Simulation summary

- Ga1 N6 Sc3 Y2 [P-6m2]: DFT (PBEsol) lowest optical phonon at the zone centre (negative if imaginary) -90.37 cm⁻¹
- HfZrCSb [P63mc]: HISS+SOC density of states within about 0.2 eV of the Fermi level 0.379 states/eV per atom
- CaSr2As2 [P-3m1]: DFT-LDA hole mass (harmonic mean over directions) 0.246 m_e, shear modulus (Hill average) 18.16 GPa, Young's modulus (Hill average) 47.84 GPa, elastic constant C11 70.41 GPa, elastic constant C12 40.32 GPa
- monoclinic AlNbO4 [C2/m], (001) biaxial strain, ε = -2%: DFT (PBEsol) lowest optical phonon at the zone centre (negative if imaginary) 129.1 cm⁻¹, mean electronic relative permittivity 4.173, long-wavelength refractive index (mean over directions) 2.043
- orthorhombic LaScO3 [Pnma], +0.8% biaxial strain in the (001) plane: RS-DDH computed band gap 6.3 eV [measured: unstrained LaScO3 (Pnma): band gap = 6.0 eV (onset of optical conductivity)]
- Au1 B1 [P-3m1]: DFT-LDA density of states within about 0.2 eV of the Fermi level 0.370 states/eV per atom, mean Fermi velocity 7.977 10⁵ m/s
- I5 S1 Ta1 Tl2 [I4mm]: DFT (PBEsol) mean electron mass 0.63 electron masses
- Pb1 Pd5 [C2/m]: HISS density of states within about 0.2 eV of the Fermi level 0.319 states/eV per atom
- NaZnCl3 [Cmc21]: RS-DDH computed smallest direct gap 7.196 eV
- Hg1 S3 Te1 Zn3 [R3m], under uniaxial strain of +1.6% in the [1-100] direction: r2SCAN+D4 energy relative to the unstrained cell 0.768 meV/atom, uniaxial stress, positive in tension 0.981 GPa
- pyrochlore Lu2Ti2O7: MACE-MPA-0 (machine-learned potential) volume 11 Å³ per atom
- Al3 Co4 La1 [R-3m]: HSE06 hybrid DFT (remark: without LO-TO splitting) top optical phonon 400 cm⁻¹
- Al3 As1 N1 P1 [Imm2], at 2.5 GPa: DFT-LDA computed smallest direct gap 0.522 eV
- Ba2 La2 O2 S1 Se2 [C2/m]: SevenNet-0 (machine-learned potential) energy of formation -2.5 eV per atom
- Ca4ZnSe5 [R-3m]: MACE-MPA-0 (machine-learned potential) energy of formation -1.7 eV per atom
- ordered Hg0.5Mg0.5S [P3m1]: DFT-LDA volume 23 Å³ per atom
- BaBi2S4 [R-3m]: r2SCAN+rVV10 energy of formation -1.0 eV per atom
- Br1 Ca1 Cl5 Pb2 [Cm]: r2SCAN meta-GGA (remark: doubtful: it includes the strain energy of another functional's geometry) energy of formation -1.8 eV per atom
- Ni1 Pt2 Ta1 [I4/mmm]: rev-vdW-DF2 volume 15 Å³ per atom
- ordered In0.75Al0.25P [I-42m], same cell size and shape as In3AlAs4: r2SCAN meta-GGA lowest optical phonon at the zone centre (negative if imaginary) 82.03 cm⁻¹
- GaAsS4 [I-4]: HSE06 hybrid DFT computed band gap 2.9 eV
- Fe3 Zn1 [Pm-3m]: optB86b-vdW volume 12 Å³ per atom
- In2 Ir1 Sr1 [Cmcm]: DFT-LDA density of states within about 0.4 eV of the Fermi level 0.463 states/eV per atom
- As2 Nb1 [C2/m]: r2SCAN meta-GGA lowest optical phonon at the zone centre (negative if imaginary) 134.1 cm⁻¹
- Sc1 Se2 [C2/m]: HSE03 volume 21 Å³ per atom
- Na3 O3 Y1 [Pm-3m]: DFT (PBEsol) mean electron mass 0.37 electron masses
- Cu1 Li1 Na1 P1 S4 [I-4]: r2SCAN meta-GGA lattice constant a 6.000 Å, lattice constant c 8.704 Å, density 2.678 g/cm³, mean distance to the nearest neighbour 2.234 Å, shortest distance from Li to its first shell of neighbours 2.469 Å, longest distance from Li to its first shell of neighbours 2.469 Å
- Ba1 Br2 Ca1 F2 [P4mm]: DD-r2SCANH computed band gap 7.1 eV
- Au1 Co4 Sc1 [F-43m]: HISS volume 14 Å³ per atom
- P2 Ta1 V1 [Pmc21]: PBEsol+DMFT largest lasting moment of a d shell in the paramagnet 0.253 μB, largest instantaneous moment of a d shell 1.866 μB, mass enhancement of the quasiparticles 1.208
- O3 Sr2 Zn1 [Immm]: r2SCAN+D3(BJ) lowest optical phonon at the zone centre (negative if imaginary) -200.4 cm⁻¹, mean electronic relative permittivity 4.064, long-wavelength refractive index (mean over directions) 2.016
- Al6 Co4 Nb1 Ta1 [I4/mmm], same cell size and shape as TaNbRh4Al6: DFT (PBEsol) net moment 0.1 μB per atom